Crystal, Space group, System, Functional, Remark, top zone-centre optical mode [cm-1], lab value
ordered HgPbAs0.5PSb0.5, C2, using the Cd2Pb2AsP2Sb cell parameters, DFT (r2SCAN), without LO-TO splitting, 275, -
zinc blende mercuric telluride, -, (001) in-plane biaxial strain of -1.2%, SOGGA, without LO-TO splitting, 116, "HgTe (zinc blende, F-43m): highest zone-centre phonon 116 cm⁻¹ (film, 1.5 K, resonant Raman scattering)"